With PET-MAD-S 1.6 (machine-learned potential), we obtain for ordered Mg₀.₅Zn₀.₅O (space group Pmn2₁) (remark: without LO-TO splitting) a highest optical phonon frequency at Γ of 627 1/cm.
Calculations on rhombohedral double perovskite Ba₂BiSbO₆ (-1.6% biaxial strain in the (10-10) plane) with MACE-MPA-0 (machine-learned potential) (remark: without LO-TO splitting) yield a highest optical phonon frequency at Γ of 679 1/cm.
With PET-MAD-S 1.6 (machine-learned potential), we obtain for B8N7P (space group Cm) (remark: without LO-TO splitting) a highest optical phonon frequency at Γ of 1185 1/cm.
Experimentally, LiF (Fm-3m) has a highest zone-centre phonon of 305.2 cm⁻¹. Calculations on LiF (space group Fm-3m) with DFT-LDA (remark: without LO-TO splitting) yield a highest optical phonon frequency at Γ of 351 1/cm.
With PET-MAD-S 1.6 (machine-learned potential), we obtain for GaBP₂ (space group Ima2) (remark: without LO-TO splitting) a highest optical phonon frequency at Γ of 709 1/cm.
With vdW-DF2, we obtain for ordered Al₀.₅Ga₀.₅Sb₀.₅As₀.₅ (space group Pmm2) (remark: without LO-TO splitting) a highest optical phonon frequency at Γ of 306 1/cm.
With optB88-vdW, we obtain for B2 InY (space group Pm-3m) (remark: without LO-TO splitting) a highest optical phonon frequency at Γ of 123 1/cm.
Calculations on ordered Cd₀.₅Hg₀.₅Se₀.₅Te₀.₅ (space group P3m1) with DFT (PBE) (remark: without LO-TO splitting) yield a highest optical phonon frequency at Γ of 162 1/cm.
With DFT-LDA, we obtain for HfGe2SiO8 (space group Cmm2) (remark: without LO-TO splitting) a highest optical phonon frequency at Γ of 879 1/cm.
In the lab, BP (zinc blende, F-43m) shows a highest zone-centre phonon of 794 cm⁻¹ (300 K, Raman scattering). With rev-vdW-DF2, we obtain for BP (space group P-6m2) (remark: without LO-TO splitting) a highest optical phonon frequency at Γ of 965 1/cm.
Calculations on YScAl2O6 (space group P21/c) with MACE-MPA-0 (machine-learned potential) (remark: without LO-TO splitting) yield a highest optical phonon frequency at Γ of 792 1/cm.
Calculations on ordered Sc₀.₅Al₀.₅N (space group R-3m) with DFT (PBEsol) (remark: without LO-TO splitting) yield a highest optical phonon frequency at Γ of 684 1/cm.
Calculations on NiPtAl₆ (space group P-6m2) with PET-OMat-S (machine-learned potential) (remark: without LO-TO splitting) yield a highest optical phonon frequency at Γ of 384 1/cm.
Experimentally, InN (F-43m) has a highest zone-centre phonon of 457 cm⁻¹ (film, Raman scattering). Calculations on wurtzite InN (space group P6₃mc) (+3% biaxial strain in the (0001) plane, other dimensions held) with GFN1-xTB (tight binding) (remark: without LO-TO splitting) yield a highest optical phonon frequency at Γ of 404 1/cm.
With DFT (PBE), we obtain for Sr₂ZrPbO₆ (space group P4/mmm) (remark: without LO-TO splitting) a highest optical phonon frequency at Γ of 717 1/cm.
In the lab, CaO (Fm-3m) at ambient pressure shows a highest zone-centre phonon of 311 cm⁻¹. Calculations on rock-salt CaO (space group Fm-3m) (at 6 GPa) with PBE+D3 (remark: doubtful; without LO-TO splitting) yield a highest optical phonon frequency at Γ of 295 1/cm.
With PBE+D3(BJ), we obtain for In₃PSb₂ (space group I-4m2) (remark: without LO-TO splitting) a highest optical phonon frequency at Γ of 272 1/cm.
Experimentally, GaN (F-43m) has a highest zone-centre phonon of 552 cm⁻¹. Calculations on GaN (space group R-3m) with r2SCAN meta-GGA (remark: without LO-TO splitting) yield a highest optical phonon frequency at Γ of 843 1/cm.
Calculations on MnCrAl₂ (space group Fm-3m) with MACE-MPA-0 (machine-learned potential) (remark: without LO-TO splitting) yield a highest optical phonon frequency at Γ of 281 1/cm.
Calculations on ordered CuIn₀.₅Al₀.₅O₂ (space group P2/m) with DFT (PBE) (remark: without LO-TO splitting) yield a highest optical phonon frequency at Γ of 677 1/cm.
Calculations on ordered In₀.₅Ga₀.₅As (space group P3m1) with DFT (PBE) (remark: without LO-TO splitting) yield a highest optical phonon frequency at Γ of 233 1/cm.
Calculations on KScAlTaO6 (space group P4mm) with MACE-MPA-0 (machine-learned potential) (remark: without LO-TO splitting) yield a highest optical phonon frequency at Γ of 770 1/cm.
Calculations on Ba₂Hf₇S₁₆ (space group R-3) with SevenNet-l3i5+D3(BJ) (machine-learned potential) (remark: without LO-TO splitting) yield a highest optical phonon frequency at Γ of 393 1/cm.
With DFT (PBEsol), we obtain for GaAl₂N₂As (space group P3m1) (remark: without LO-TO splitting) a highest optical phonon frequency at Γ of 622 1/cm.
With DFT (PBE), we obtain for Ti₂GeO₆ (space group C2) (remark: without LO-TO splitting) a highest optical phonon frequency at Γ of 932 1/cm.
Calculations on HfSiC₂ (space group P3m1) with PET-OMat-S (machine-learned potential) (remark: without LO-TO splitting) yield a highest optical phonon frequency at Γ of 802 1/cm.
With MACE-MPA-0 (machine-learned potential), we obtain for ordered Mn₂Ga₀.₅Al₀.₅B₂ (space group Cmmm) (remark: without LO-TO splitting) a highest optical phonon frequency at Γ of 815 1/cm.
Experimentally, Si0.5Ge0.5 (diamond-type random alloy, Fd-3m) has a highest zone-centre phonon of 490 cm⁻¹ (film, 300 K, Raman scattering). With DFT (PBEsol), we obtain for wurtzite Si₀.₅Ge₀.₅ (-1.2% uniaxial strain along [11-20]) (remark: without LO-TO splitting) a highest optical phonon frequency at Γ of 409 1/cm.
With SevenNet-l3i5 (machine-learned potential), we obtain for W₃ReO₁₂ (space group Pmm2) (remark: without LO-TO splitting) a highest optical phonon frequency at Γ of 943 1/cm.
Calculations on ordered Sn₀.₂₅Si₀.₇₅ (space group P3m1) (+3.6% uniaxial strain along [1-100], other dimensions held) with GFN1-xTB (tight binding) (remark: without LO-TO splitting) yield a highest optical phonon frequency at Γ of 429 1/cm.
With SevenNet-l3i5+D3(BJ) (machine-learned potential), we obtain for NaLiAl2O4 (space group C2/m) (remark: without LO-TO splitting) a highest optical phonon frequency at Γ of 687 1/cm.
With DFT (PBE), we obtain for LaLuO₃ (space group P3m1) (+2.25% shear strain between [0001] and [1-100]) (remark: without LO-TO splitting) a highest optical phonon frequency at Γ of 512 1/cm.